Simulation summary

When Sc2AlN3 in C2/m is calculated with PET-OMat-S (machine-learned potential), the formation energy is -1.65 eV per atom.
When ordered SrZr₀.₅Ti₀.₅O₃ in Pmm2, no. 25 is calculated with GGA-PBEsol (remark: doubtful: it includes the strain energy of another functional's geometry), the formation energy is -3.42 eV per atom.
We ran GGA-PBEsol on Hg₂CuAuSi₂ in F222, no. 22 and found that its formation energy is 0.23 eV per atom.
When AlIn₄NP₄ in R3m, no. 160 is calculated with PET-OMat-S (machine-learned potential), the formation energy is -0.10 eV per atom.
When PbZnNi₂ in Fm3̄m, no. 225 is calculated with r²SCAN, the formation energy is 0.10 eV per atom.
When Ca₂BaF₆ in P3̄m1, no. 164 is calculated with RPBE (remark: doubtful: it includes the strain energy of another functional's geometry), the formation energy is -3.70 eV per atom.
We ran LDA on TaS₂ in R3̄m, no. 166 (remark: doubtful: it includes the strain energy of another functional's geometry) and found that its formation energy is -1.20 eV per atom. Experiment gives TaS2 (hexagonal) a formation enthalpy of -354 kJ/mol (298 K).
When Al₃Pd₃Sc₂ in P4̄m2, no. 115 is calculated with MACE-MPA-0 (machine-learned potential), the formation energy is -0.72 eV per atom.
We ran r²SCAN on WTaCO in P3m1, no. 156 (remark: doubtful: it includes the strain energy of another functional's geometry) and found that its formation energy is -0.58 eV per atom.
We ran LDA on NbSSe in P6̄m2, no. 187 and found that its formation energy is -1.02 eV per atom.
We ran LDA on In₂ScYN₄ in Fmmm, no. 69 (remark: doubtful: it includes the strain energy of another functional's geometry) and found that its formation energy is -1.09 eV per atom.
We ran r²SCAN on VZrN₂ in Pmmn, no. 59 (remark: doubtful: it includes the strain energy of another functional's geometry) and found that its formation energy is -1.50 eV per atom.
When ordered Hf₀.₅Ti₀.₅Ge in Pmn2₁, no. 31 is calculated with GGA-PBEsol (remark: doubtful: it includes the strain energy of another functional's geometry), the formation energy is -0.69 eV per atom.
When ordered TiSTe₀.₅Se₀.₅ in P3m1, no. 156 is calculated with r²SCAN (remark: doubtful: it includes the strain energy of another functional's geometry), the formation energy is -1.28 eV per atom.
When W2TaN3 in Immm is calculated with GGA-PBEsol, the formation energy is -0.33 eV per atom.
We ran r²SCAN on Al₃In₂Y₃N₈ in Cm, no. 8 (remark: doubtful: it includes the strain energy of another functional's geometry) and found that its formation energy is -1.08 eV per atom.
When ordered CdS₀.₅Se₀.₅ in Cm, no. 8 (Cm ordered phase, 44% dissimilar pairs) is calculated with GGA-PBE, the formation energy is -0.62 eV per atom.
When Al₂InSb₃ in P3m1, no. 156 is calculated with PET-OMAD-S (machine-learned potential), the formation energy is -0.09 eV per atom.
When Fe₃Sr₄F₁₄ in P6̄2m, no. 189 is calculated with PBE+U, the formation energy is -3.50 eV per atom.
We ran LAK on ordered Sc₀.₂₅Ga₀.₂₅Al₀.₅N in P4̄2m, no. 111 (remark: doubtful: it includes the strain energy of another functional's geometry) and found that its formation energy is -1.33 eV per atom.
When Fe₂OS in R3̄m, no. 166 is calculated with GGA-PBEsol (remark: not the ground state), the formation energy is -0.44 eV per atom.
When ordered Cd₀.₅Zn₀.₅HF in Cmmm, no. 65 is calculated with PBE+D3(BJ), the formation energy is -0.91 eV per atom.
When SrCaZr2O6 in Cmmm is calculated with GGA-PBEsol (remark: doubtful: it includes the strain energy of another functional's geometry), the formation energy is -3.33 eV per atom.
When Sn₂Ga in Fm3̄m, no. 225 is calculated with MACE-MPA-0 (machine-learned potential), the formation energy is 0.08 eV per atom.
When GaTa₃ in Pm3̄n, no. 223 is calculated with MS2, the formation energy is -0.12 eV per atom.
When ZrNbSi2 in Pmc21 is calculated with GGA-PBE (remark: doubtful: it includes the strain energy of another functional's geometry), the formation energy is -0.74 eV per atom.
We ran r²SCAN on famatinite-type Cu₃AsSe₄ (remark: doubtful: it includes the strain energy of another functional's geometry) and found that its formation energy is -0.19 eV per atom. In the lab, it shows a formation enthalpy of -150 kJ/mol, or -0.19 eV per atom (at 298 K, by electromotive force measurements).
We ran optB88-vdW on HfO₂ in Pca2₁, no. 29 and found that its formation energy is -3.95 eV per atom. Experiment gives HfO2 (monoclinic, P21/c) a formation enthalpy of -1144.7 kJ/mol (298 K).
When HgW₆SiSe₆ in P6̄, no. 174 is calculated with r²SCAN (remark: doubtful: it includes the strain energy of another functional's geometry), the formation energy is -0.03 eV per atom.
When NaLaS2 in R-3m is calculated with GGA-PBEsol, the formation energy is -1.87 eV per atom.
We ran GGA-PBEsol on CuScSTe in Pmm2, no. 25 and found that its formation energy is -0.97 eV per atom.
We ran PBE+U on MgCoZn8O10 in P3m1 and found that its formation energy is -1.85 eV per atom.